DFT results

* NaTl3S4 (space group I422): DFT-r2SCAN V/N 25 Å³/atom
* CsSr2Sb (space group Fm-3m): r2SCAN+rVV10 V/N 36 Å³/atom
* PbBiO2Cl (space group Cmcm): DFT-PBE V/N 21 Å³/atom; vs experiment: volume = 19.49 Å³/atom (diffraction)
* Na2MnN2 (space group P-3m1): r2SCAN+rVV10 V/N 14 Å³/atom
* TlCuMgSe2 (space group I-4m2): DFT-r2SCAN V/N 24 Å³/atom
* Ir3H8 (space group Pm-3m): DFT-r2SCAN V/N 7 Å³/atom
* NaC4N3 (space group P63/mmc), no spin: DFT-r2SCAN V/N 10 Å³/atom
* HoCoO3 (space group Pnma): DFT-PBE V/N 10 Å³/atom; vs experiment: volume = 10.27 Å³/atom (diffraction)
* Cs4PtGe4 (space group I-4): DFT-PBE V/N 44 Å³/atom
* YIr2B2 (space group Fddd): DFT-PBE V/N 15 Å³/atom; vs experiment: volume = 14.40 Å³/atom (diffraction)
* Nb2V2O7F5 (space group P1): PBE+U V/N 15 Å³/atom
* Ni5Be4B (space group P4/mmm): DFT-r2SCAN V/N 8 Å³/atom
* LuY2O4I (space group Amm2): DFT-HSE06 V/N 17 Å³/atom
* Ti2FeCoAs2 (space group Immm): DFT-r2SCAN V/N 14 Å³/atom
* NaSrOsTcO6 (space group P21): DFT-r2SCAN V/N 12 Å³/atom
* Mn2O3F (space group Cmcm): r2SCAN+rVV10 V/N 10 Å³/atom